First-principles data

With r2SCAN+rVV10, we obtain for Ge2BiGaTe5 (P3m1, No. 156) (+2% strain applied along the [1-100] axis) (remark: doubtful: the cells may differ in a second way, such as a distortion that only some of them made, so their differences needn't come from the stated change) an average DOS within approximately ±0.2 eV of the Fermi level of 0.306 states/eV per atom and a strain energy Es of -1.810 meV atom⁻¹. As measured, Pr2CuO4 (I4/mmm) at ambient pressure has an ordered moment of 0.45 μB (single crystal, for Cu, 20 K, single-crystal neutron diffraction). Calculations on T′-Pr2CuO4 (I4/mmm) (at 10 GPa) with LAK yield an average DOS within approximately ±0.2 eV of the Fermi level of 0.394 states/eV per atom, a spin polarisation in the vicinity of the Fermi level of 82.21 % and a largest atomic spin magnetic moment of 1.692 Bohr magnetons. With PBE, we obtain for Fe2ScNaO4 (P4/mmm, No. 123) an average DOS within approximately ±0.2 eV of the Fermi level of 0.509 states/eV per atom, a spin polarisation in the vicinity of the Fermi level of -61.79 % and a largest atomic spin magnetic moment of 2.727 Bohr magnetons. Calculations on Bi4Ni3 (C2/m, No. 12) ((001) biaxial strain, ε = +3%) with LDA yield an average DOS within approximately ±0.2 eV of the Fermi level of 0.551 states/eV per atom.